tetragonal Li2InGaSe4 in I-4, #82, at 3 GPa
functional: r2SCAN
lowest zone-centre optic mode frequency (negative when imaginary): 64.26 cm-1
⟨ε_∞⟩: 5.446
isotropically averaged refractive index n(λ → ∞): 2.334
refractive index difference n_e − n_o: 0.066

BaGa2B2O7 in R32, on the lattice of SrGa2B2O7
functional: HSE06
theoretical lowest direct band-gap energy E_dir: 6.027 eV

tetragonal MgLaMn2Al in I-4m2, #119
functional: PET-OMat-S (machine-learned potential)
remark: doubtful: it relaxed to a cell whose proportions differ from the given one's by over 8%
lowest zone-centre optic mode frequency (negative when imaginary): 108.0 cm-1

tetragonal ZnIn2Se4 in P-42m, #111, +2% biaxial strain in the (001) plane
functional: HSE06
mean atomic volume: 28.1 Å^3/atom
expt.: unstrained ZnIn2Se4 (I-4): volume = 26.60 Å³/atom (diffraction)

cubic MnCoNiZn in F-43m, #216
functional: LDA+SOC
electronic density of states near the Fermi level (within about 0.2 eV): 0.571 states/eV per atom
highest spin moment of any atom: 2.780 μB
largest magnitude of the atomic orbital moment μ_L: 0.023 μB

orthorhombic K2MgH3F in Immm, #71
functional: r2SCAN
a: 3.982 Å
b: 4.058 Å
lattice parameter c: 13.44 Å
ρ_calc: 1.904 g/cc
average distance from each atom to its closest neighbor: 2.220 Å
shortest F nearest-neighbour distance: 2.029 Å

tetragonal RbSrH2F in P4/mmm, #123
functional: r²SCAN-L
theoretical lowest direct band-gap energy E_dir: 3.023 eV

orthorhombic Sc4PSb3 in Cmmm, #65
functional: MACE-MPA-0 (machine-learned potential)
formation energy from the elements: -1.03 eV per atom

cubic BaCaZnCd in F-43m, #216, on the lattice of BaCaZnIn
functional: SCAN+rVV10
electronic density of states near the Fermi level (within about 0.2 eV): 0.792 states/eV per atom
average band velocity magnitude at E_F: 4.389 10⁵ m/s

trigonal BaOsAsO6 in P312, #149
functional: LDA (VWN)
remark: not the ground state
total magnetic moment per atom: 0.17 Bohr magnetons per atom

orthorhombic Co2N in Pnnm, #58
functional: mBEEF
electronic density of states near the Fermi level (within about 0.2 eV): 0.720 states/eV per atom

SrGeN2O8 in C2/m
functional: r²SCAN+D3(BJ)-ATM
CBM effective mass: 0.66 m_0

cubic Ta3PtN in Pm-3m, #221
functional: SevenNet-0 (machine-learned potential)
mean atomic volume: 15.1 Å^3/atom

orthorhombic Ag2ZnGeS2Se2 in Fmm2, #42
functional: HSE06
formation energy from the elements: -0.43 eV per atom

monoclinic Hf2TiS4Se2 in Cm, #8
functional: rVV10
mean atomic volume: 22.8 Å^3/atom

orthorhombic In6PSb5 in C222, #21, at 2 GPa
functional: PBEsol
mean atomic volume: 31.6 Å^3/atom

rhombohedral TiNiSi4 in R-3m, #166
functional: PET-OMat-S (machine-learned potential)
Hill-averaged shear modulus G_H: 63.91 GPa
polycrystalline Young's modulus (Hill): 163.1 GPa
single-crystal elastic constant C11: 188.5 GPa
single-crystal elastic constant C12: 94.86 GPa
single-crystal elastic constant C13: 72.72 GPa
single-crystal elastic constant C33: 235.9 GPa

rhombohedral PdNiCl6 in R-3, #148
functional: PBEsol+SOC
remark: not the ground state
total magnetic moment per atom: 0.25 Bohr magnetons per atom

orthorhombic TiW3 in Immm, #71
functional: r2SCAN
total EPC strength λ: 0.345
electron mean free path at 300 K: 9.511 nm

tetragonal Li2RaGeSe4 in I-42m, #121, +1.6% biaxial strain in the (001) plane, other dimensions held
functional: r2SCAN
strain energy: 3.675 meV atom⁻¹
average in-plane stress (tensile positive): 1.305 GPa

trigonal InGaTe2 in P3m1, #156
functional: rVV10
formation energy from the elements: -0.29 eV per atom

zinc-blende CoN
functional: HISS
mean atomic volume: 9.1 Å^3/atom

monoclinic Hf4NbMoC6 in C2/m, #12
functional: PBEsol
remark: without LO-TO splitting
ω_max(Γ): 696 cm-1

Pb3ZnSn2Te6 in Amm2, on the lattice of Pb3CdSn2Te6
functional: r2SCAN
electronic density of states near the Fermi level (within about 0.4 eV): 0.088 states/eV per atom

monoclinic Ra4S3O in C2/m, #12
functional: r²SCAN+D4
mean atomic volume: 31.8 Å^3/atom

BeZnSeTe in Pmm2, +1.5% uniaxial strain along [001]
functional: PBEsol
strain energy: 0.883 meV atom⁻¹
longitudinal stress in uniaxial tension (+) or compression (−): 0.970 GPa

Cu2SnSTeSe in P21
functional: AM05
remark: doubtful: it includes the strain energy of another functional's geometry
formation energy from the elements: -0.19 eV per atom

orthorhombic CsNbS3 in Amm2, #38
functional: PBEsol
CBM effective mass: 0.83 m_0

Na3As-type Li3P, at 12 GPa
functional: TASK
theoretical energy band gap: 1.35 eV

Rb2PtS2 in Immm
functional: WC
mean atomic volume: 25.7 Å^3/atom
expt.: volume = 26.33 Å³/atom (diffraction)

orthorhombic Zr2Ru3GeSi3 in Amm2, #38
functional: HSE06
electronic density of states near the Fermi level (within about 0.2 eV): 0.320 states/eV per atom

LaPt2Al in R-3m
functional: PBEsol
lowest zone-centre optic mode frequency (negative when imaginary): 92.52 cm-1
ab-plane electron-phonon resistivity at 300 K: 12.56 uOhm cm
300 K lattice-scattering resistivity along c: 23.87 uOhm cm
total EPC strength λ: 0.341
electron mean free path at 300 K: 9.643 nm